Calculated properties

At the r2SCAN+D4 level, monoclinic I2Te2Th (No. 12) shows an energy change ΔE on giving off solid I of 0.72 eV atom⁻¹.

At the PBE level, trigonal Al4GeNi4Sn (No. 156) shows a ΔE_f of -0.47 eV atom⁻¹.

According to r2SCAN+D4, Pt2Xe3F14 (P1) has a crystal lattice energy of 171.7 kJ mol⁻¹.

At the r2SCAN level, monoclinic Ba2Mn2O5 (No. 5) shows a mean atomic volume of 14.3 Å3/atom.

At the HSE06 level, trigonal Cd4Mg2Na3P5 (No. 156) shows a computed energy gap of 0.35 eV.

At the r2SCAN+D4 level, (C3N3Cl3)(Cl2)2 (Cm) shows a ΔE_f of -0.08 eV atom⁻¹.

According to PET-MAD, harmonic (on a structure that the potential relaxed and DFT didn't), MgSn(OH)6 (R3) has a MLIP-predicted lowest ω_opt(Γ) (< 0 if imaginary) of -110 cm^-1, a ML-potential frequency of the top Gamma-point phonon excluding the LO shift of 3668 cm^-1, a lowest phonon frequency at cell-doubling wavevectors from a machine-learning potential (negative if imaginary) of -50 cm^-1, a frequency of the most unstable phonon mode with a machine-learned interatomic potential (negative, or 0 if all modes are stable) of -110 cm^-1 and an upper limit of the phonon spectrum predicted by an ML potential of 3677 cm^-1.

At the r2SCAN level, hexagonal Ba2FeMoO6 (barium iron molybdate) (No. 187) shows a magnetization M of 0.40 μ_B/atom. When Ba2FeMoO6 (Fm-3m) is measured, the saturation moment per atom is 0.372 μB (polycrystal, 10 K, SQUID magnetometry).

At the r2SCAN level, cubic SnTi3 (No. 223) shows a ρ of 5.96 g cm⁻³, an energy relative to competing phases of -57 meV atom⁻¹, an atomisation energy per atom of 4.67 eV atom⁻¹ and a N(E_F) of 0.61 per eV per atom. Experiment gives SnTi3 (P63/mmc) a density of 6 g/cm³.

According to r2SCAN, Hf2CN (R-3m) has a ρ of 13.19 g cm⁻³, an atomisation energy per atom of 7.84 eV atom⁻¹ and a N(E_F) of 0.22 per eV per atom.

At the r2SCAN level, trigonal BaGaHSi (No. 156) shows a ΔE_f of -0.53 eV atom⁻¹.

At the r2SCAN level, tetragonal Ca3Cl2Fe2O5 (No. 139) shows a maximum local magnetic moment of 3.59 Bohr magnetons, a spontaneous magnetization of 0.00 T and a FM stabilisation energy against the most favourable competing order of -383 meV per magnetic atom.